{"formula": "C18H18Br2N2O2", "sg": "P-1", "case": "at 1 GPa", "xc": "r2SCAN+D3(BJ)", "lattice constant a [Å]": 4.924, "c lattice constant [Å]": 10.22, "ρ [g/cm^3]": 1.911, "average nearest-neighbour interatomic distance [Å]": 1.160, "shortest Br nearest-neighbour distance [Å]": 1.901, "maximum distance from Br to its first-shell neighbors [Å]": 1.901, "measured": "C18H18Br2N2O2 (P-1): a = 4.946, b = 8.66, c = 10.729 Å (single crystal, 296 K, single-crystal X-ray diffraction, on the paper's own axes)"}
{"formula": "MgCd2WN4", "sg": "I-42m, no. 121", "case": "keeping the MgZn2WN4 lattice", "xc": "r2SCAN meta-GGA", "average nearest-neighbour interatomic distance [Å]": 1.926, "mean Cd-site bond distance (CN = 4) [Å]": 2.116}